Compound; Symmetry; Case; Functional; Remark; Result; measured
antiferrodistortive TiSrO₃; -; -; BEEF-vdW; -; "calculated largest Eg near the Fermi energy 1.887 eV; calculated E_LUMO − E_HOMO 1.887 eV"; band gap 3.22 eV (perovskite, single crystal, 8 K, photoluminescence)
AuPtCa₂; #38; (010) surface plane, 3.9 Å film; r²SCAN; doubtful; mean density of states in a window of roughly ±0.2 eV centred on EF 0.580 states/eV per atom; -
L21 AlRu₂Nb; -; magnesium dopant on a niobium site (MgNb), 1 in 8; GGA-PBEsol; -; mean density of states in a window of roughly ±0.4 eV centred on EF 0.432 states/eV per atom; -
Fe2Ge; -; (110) film, about 11 Å thick, with Ru for the outermost Fe; BEEF-vdW; -; net spin moment 0.8 Bohr magnetons per atom; -